DFT results

[DFT (r2SCAN)] CaGaPd6Sr (Cm): average distance from Ca to its 17 nearest neighbors = 3.322 angstrom, average distance from Sr to its 17 nearest neighbors = 3.325 angstrom
[r2SCAN+SOC] HfTiAg10 (I4/mmm): E_f = 0.0 eV atom⁻¹
[DFT (r2SCAN)] In3N6Sc2Y (Cm): E_f = -1.0 eV atom⁻¹
[hybrid DFT (HSE06)] AuMg4Sn (R-3m), Zn_{Mg} (10-fold site), 1 in 16: substitution energy E_sub = 0.4 eV
[hybrid DFT (HSE06)] AuCu3-type Al3Pu (remark: doubtful: the cells may be in different spin or electronic states, so their differences needn't come from the stated change): electronic density of states near the Fermi level (within about 0.4 eV) = 0.532 states/eV per atom, largest local spin magnetic moment μ_spin = 5.059 μ_B
[PBEsol+DMFT] CoGeLaPbSi (Imm2): maximum long-time d-shell magnetic moment in the paramagnetic phase = 0.092 μ_B, largest instantaneous d-electron local moment = 1.363 μ_B, m*/m_band = 1.151
[DFT (r2SCAN)] LaNiPt4 (P6/mmm): E_f = -0.8 eV atom⁻¹
[hybrid DFT (HSE06)] Al3Hf2Ru (R-3m), v_{Al}^{0}, 24-atom cell: electronic density of states near the Fermi level (within about 0.4 eV) = 0.616 states/eV per atom
[DFT (LDA)] CNP2V4 (P-3m1), N_{P}^{0}, 32-atom cell: electronic density of states near the Fermi level (within about 0.4 eV) = 0.633 states/eV per atom
[DFT (r2SCAN)] V3CrAl5 (Imm2) (remark: doubtful): calculated bandgap energy = 0.0 eV
[DFT (r2SCAN)] D019 Co3Mo, Ag_{Co}, 1 in 18: electronic density of states near the Fermi level (within about 0.4 eV) = 0.732 states/eV per atom, spin polarisation in the vicinity of the Fermi level = 5.26 %, total spin moment per cell = 11.69 μ_B, largest local spin magnetic moment μ_spin = 1.190 μ_B
[DFT (r2SCAN)] Te6Zr5 (P-3m1): electronic density of states near the Fermi level (within about 0.4 eV) = 0.557 states/eV per atom
[HSE12s] Sc3Zr, (0001)-oriented slab, about 8 Å thick, with Lu for the outermost Sc: work function φ = 3.9 eV
[DFT (PBEsol)] Sc5Si3 (P6_3/mcm), Ba_{Sc} (8-fold site), 1 in 20: electronic density of states near the Fermi level (within about 0.4 eV) = 0.679 states/eV per atom
[DFT (r2SCAN)] Hg3STe2(100) surface (Cmc2_1), 20.0 Å film: γ_surf = 0.1 J m⁻²
[DFT (PBEsol)] AlGaPdRu (Pmmm), Zn_{Ga}, 1 in 8: electronic density of states near the Fermi level (within about 0.4 eV) = 0.271 states/eV per atom
[PET-MAD-S 1.6 (machine-learned potential)] CuHfSc (I4mm): GH = 39.82 GPa, VRH-averaged elastic modulus E = 103.1 GPa, C11 = 127.0 GPa, C12 = 47.87 GPa, C13 = 70.43 GPa, C33 = 127.5 GPa
[PBEsol+DMFT] Co7Pt (Fm-3m), Fe_{Co} (next to 12 Co), 1 in 28: maximum long-time d-shell magnetic moment in the paramagnetic phase = 2.437 μ_B, largest instantaneous d-electron local moment = 2.721 μ_B
[HLE17] AgF4Rh (Cmmm), Pd_{Rh}, 25% Pd: total spin moment per cell = 1.002 μ_B, largest local spin magnetic moment μ_spin = 1.060 μ_B
[DFT (PBEsol)] thortveitite-type Lu2O7Si2, Sn_{Lu}, 1 in 6 (remark: doubtful): calculated widest gap in the density of states around EF = 2.434 eV [measured: undoped Lu2O7Si2 (C2/m): optical gap = 7.15 eV (10 K, exciton peak in synchrotron VUV luminescence excitation)]
[DFT (r2SCAN)] C4CrNbTa2 (R3m): electronic density of states near the Fermi level (within about 0.4 eV) = 0.307 states/eV per atom, spin polarisation in the vicinity of the Fermi level = 0.21 %, largest local spin magnetic moment μ_spin = 2.239 μ_B
[hybrid DFT (HSE06)] Ag3GaMgZn(100) surface (P2_1/m), 14.8 Å film (remark: doubtful: it includes the strain energy of another functional's geometry): γ_surf = 0.9 J m⁻²
[r2SCAN+SOC] La4PSnTe2 (P2/m), Sn_{La}^{0} (next to 1 P, 2 Sn and 3 Te), 32-atom cell: electronic density of states near the Fermi level (within about 0.4 eV) = 0.316 states/eV per atom
[r2SCAN+D4] NaAg2Cl3 (I4/mmm): calculated bandgap energy = 1.9 eV